PbSc2RuO6 (space group R3)
functional: HSE06 hybrid DFT
mean atomic volume: 12.6 Å3/atom

Bi<sub>2</sub>O<sub>2</sub>Se (space group #139), -1.5% biaxial strain in the (110) plane
functional: B1WC
mean atomic volume: 17.6 Å3/atom
lab value: unstrained Bi2O2Se (I4/mmm): volume 18.49 Å³/atom (diffraction)

Rb<sub>2</sub>TlKH<sub>4</sub> (space group #65)
functional: PET-OMAD-S (machine-learned potential)
mean atomic volume: 22.5 Å3/atom

AgGaCl<sub>3</sub>Br (space group #1), +1% uniaxial strain along [100]
functional: r2SCAN meta-GGA
mean atomic volume: 30.1 Å3/atom

AlPS<sub>4</sub> (space group #82)
functional: DFT (PBEsol)
mean atomic volume: 21.9 Å3/atom
lab value: AlPS4 (P222): volume 23.99 Å³/atom (diffraction)

Ga<sub>3</sub>P<sub>2</sub>As (space group #31)
functional: PET-OMAD-S (machine-learned potential)
mean atomic volume: 20.9 Å3/atom

Ba<sub>2</sub>Ga<sub>3</sub>Si<sub>3</sub>In<sub>2</sub> (space group #5)
functional: PET-OMat-S (machine-learned potential)
mean atomic volume: 24.7 Å3/atom

n = 3 Ruddlesden–Popper Sr<sub>4</sub>Ti<sub>3</sub>O<sub>10</sub>, +1.6% biaxial strain in the (110) plane
functional: r2SCAN meta-GGA
mean atomic volume: 12.9 Å3/atom

Ti<sub>2</sub>Co<sub>3</sub>Al (space group #166)
functional: AM05
mean atomic volume: 12.4 Å3/atom

HgCdTe2 (space group P3m1)
functional: rVV10
mean atomic volume: 32.3 Å3/atom

BaBeSbH (space group #156)
functional: PET-OMAD-S (machine-learned potential)
mean atomic volume: 20.5 Å3/atom

Al<sub>3</sub>GaTeSe<sub>2</sub>S (space group #6)
functional: r2SCAN+D3(BJ)
mean atomic volume: 25.8 Å3/atom

zinc-blende SiGe (space group F-43m), +2.4% biaxial strain in the (110) plane
functional: r2SCAN meta-GGA
mean atomic volume: 22.1 Å3/atom

Ba2Tl2O5 (space group Ima2), +2.4% biaxial strain in the (001) plane
functional: N12
mean atomic volume: 18.5 Å3/atom
lab value: unstrained Ba2Tl2O5 (Pnma): volume 18.17 Å³/atom (diffraction)

LiAuP<sub>2</sub> (space group #12)
functional: optB88-vdW
mean atomic volume: 19.2 Å3/atom

Rb<sub>2</sub>PbSb<sub>2</sub> (space group #72)
functional: r2SCAN meta-GGA
mean atomic volume: 45.4 Å3/atom